Fe₄Co₃IrAl₅Si₃ (R3m); PBEsol; bulk modulus B: 227 GPa
Mg₂Zr₇N₉ (P3̄m1); r2SCAN; bulk modulus B: 225 GPa
NdCrGeO5 (Pbam); r2SCAN; bulk modulus B: 187 GPa
SrLaZnTl (P1̄); r2SCAN; bulk modulus B: 30 GPa
Zn2InAsSe2 (Imm2); r2SCAN+rVV10; bulk modulus B: 63 GPa
Sr(VO)₂(PO₄)₂ (Fdd2); r2SCAN+U; bulk modulus B: 117 GPa
ordered SnTe₀.₂₅Se₀.₇₅ (Pm); r2SCAN+rVV10; bulk modulus B: 29 GPa
Ta₃Re (Immm); r2SCAN; bulk modulus B: 245 GPa
Y₂Bi₁₂O₁₄(TeO₃)₄TeSe₂ (Fmm2); r2SCAN+rVV10; bulk modulus B: 61 GPa
Ra₆ThO₈ (Fm3̄m); r2SCAN; bulk modulus B: 67 GPa
AlTiO₃ (C2); r2SCAN+U; bulk modulus B: 223 GPa
KAu₅Ga₈ (P3̄m1); r2SCAN; bulk modulus B: 56 GPa
Li2PtH3 (Immm); r2SCAN; bulk modulus B: 52 GPa
Sr₂OI₂ (Ibam); r2SCAN; bulk modulus B: 27 GPa
In₂Te₃Se₂ (C2/m); r2SCAN+rVV10; bulk modulus B: 23 GPa
Fe2Pt2O7 (P21/c); r2SCAN+U; bulk modulus B: 215 GPa
Zr₂Te (Pnma); r2SCAN; bulk modulus B: 111 GPa
MgTaVRhIr₂Sb₃ (Cm); r2SCAN; bulk modulus B: 158 GPa
SbB3N3 (P-3); r2SCAN+rVV10; bulk modulus B: 87 GPa
Cu4Si2SeS5 (P1); r2SCAN; bulk modulus B: 84 GPa
WN₂ (P6̄m2); r2SCAN; bulk modulus B: 376 GPa
Y₂Si₇O₂ (R3̄m); PBEsol; bulk modulus B: 99 GPa
PbTe (P6₃/mmc); r2SCAN; bulk modulus B: 42 GPa [measured: PbTe (Fm-3m): bulk modulus = 39.8 GPa]
Sc₂Ir₅InB₂ (P4/mbm); r2SCAN; bulk modulus B: 233 GPa
LaMg2TaN4 (I-42m); r2SCAN; bulk modulus B: 118 GPa
ZnAl5 (P63/mmc); r2SCAN; bulk modulus B: 92 GPa
α-Hg2MoO4 (C2/c); r2SCAN; bulk modulus B: 60 GPa
FeRh₁₅O₂₄ (R3); r2SCAN+U; bulk modulus B: 249 GPa
CrUTiO6 (P312); r2SCAN; bulk modulus B: 214 GPa
SmBiTe (P4/nmm); r2SCAN; bulk modulus B: 60 GPa
Nb₁₂RhGe₃ (Fm3̄); r2SCAN; bulk modulus B: 189 GPa
FeAlN₂ (P4̄m2); r2SCAN; bulk modulus B: 191 GPa